First-principles data

In experiments on Gd2CuO4 (I4/mmm) at ambient pressure, the volume is 12.85 Å³/atom (diffraction). According to GGA-PBEsol, Gd₂CuO₄ (#139) (at 8 GPa) has a volume per atom of 11.9 Å3/atom.
At the PET-MAD-S 1.6 (machine-learned potential) level, TaNb₂MoW₁₂ (#69) shows a volume per atom of 16.3 Å3/atom.
At the MACE-MPA-0 (machine-learned potential) level, Sc₂HfO (#194) shows a volume per atom of 17.1 Å3/atom.
At the MACE-MPA-0 (machine-learned potential) level, Y₂V₂O₇ (#227) (at 1.5 GPa) shows a volume per atom of 11.7 Å3/atom.
According to r²SCAN, ZnRhF₆ (#148) has a volume per atom of 12.2 Å3/atom.
When unstrained Ba3SnO (Pm-3m) is measured, the volume is 32.34 Å³/atom (diffraction). According to WC, cubic antiperovskite Ba₃SnO (-3% uniaxial strain along [001]) has a volume per atom of 31.2 Å3/atom.
According to BEEF-vdW, TaNb2CrN4 (R3m) has a volume per atom of 10.4 Å3/atom.
At the MACE-MPA-0 (machine-learned potential) level, ordered Sr₀.₅Ca₀.₅PdO₃ (#38) (-2.4% uniaxial strain along [010]) shows a volume per atom of 12.0 Å3/atom.
According to SevenNet-l3i5 (machine-learned potential), CsUTiTe₅ (#51) has a volume per atom of 35.2 Å3/atom.
At the PET-OMat-S (machine-learned potential) level, Ba₂ScNbO₆ (#38) shows a volume per atom of 14.7 Å3/atom.
According to r²SCAN, AcFeO₆Cl (#149) has a volume per atom of 13.0 Å3/atom.
At the HSE06+D3 level, HfS₃ (#11) (-3% uniaxial strain along [100]) shows a volume per atom of 20.1 Å3/atom.